First-principles data

FeNiSi2 [P21], biaxial ε_∥ = -4.5%, (001) plane / PBE / lattice constant a 4.254 Å / lattice constant b 4.274 Å / lattice constant c 4.663 Å / density 6.689 g/cm³ / mean distance to the nearest neighbour 2.254 Å / shortest distance from Fe to its first shell of neighbours 2.239 Å
sylvanite (AuAgTe4) / r²SCAN / lattice constant a 9.005 Å / lattice constant b 4.604 Å / lattice constant c 10.24 Å / density 7.684 g/cm³ / mean distance to the nearest neighbour 2.710 Å / β of the conventional cell 123.9 ° [measured: b = 4.478 Å (X-ray structure refinement, on the paper's own axes), density 8.16 g/cm³ (sylvanite)]
NaAs [P212121], at 1 gigapascals / PBEsol / lattice constant a 5.851 Å / density 3.534 g/cm³ / mean distance to the nearest neighbour 2.675 Å / shortest distance from Na to its first shell of neighbours 2.885 Å / longest distance from Na to its first shell of neighbours 3.256 Å / change in volume -3.621 %
HgAlZr2O6 [Pmm2], at 5 GPa / PBEsol / lattice constant a 3.666 Å / lattice constant b 8.923 Å / lattice constant c 4.051 Å / density 6.342 g/cm³ / mean distance to the nearest neighbour 1.992 Å / mean distance from the Hg site to its 8 nearest neighbours 2.679 Å
BaSrTi2O6 [P4/mmm], -0.8% uniaxial strain along [001] / PBE / lattice constant a 3.992 Å / lattice constant c 7.900 Å / density 5.497 g/cm³ / mean distance to the nearest neighbour 2.139 Å / shortest distance from Ti to its first shell of neighbours 1.936 Å / longest distance from Ti to its first shell of neighbours 2.014 Å
Sn4S5Se3 [Cm], -1.6% [100] uniaxial strain / PBEsol / lattice constant a 12.56 Å / lattice constant b 7.595 Å / lattice constant c 7.370 Å / density 4.992 g/cm³ / mean distance to the nearest neighbour 2.600 Å / shortest distance from Sn to its first shell of neighbours 2.564 Å
pre-perovskite lead titanate [I4/m], biaxial ε_∥ = +2.4%, (001) plane / r²SCAN / lattice constant a 12.77 Å / lattice constant c 3.745 Å / density 6.593 g/cm³ / mean distance to the nearest neighbour 1.920 Å / shortest distance from Ti to its first shell of neighbours 1.780 Å / longest distance from Ti to its first shell of neighbours 1.943 Å [measured: unstrained PbTiO3 (P4mm): density 7.9 g/cm³ (single crystal); unstrained PbTiO3 (I4/m): a = 12.385, c = 3.82 Å (293 K, diffraction)]
CdZnTe2 [R3m] / PBEsol / lattice constant a 4.435 Å / lattice constant c 21.89 Å / density 5.785 g/cm³ / mean distance to the nearest neighbour 2.679 Å / shortest distance from Te to its first shell of neighbours 2.630 Å / longest distance from Te to its first shell of neighbours 2.800 Å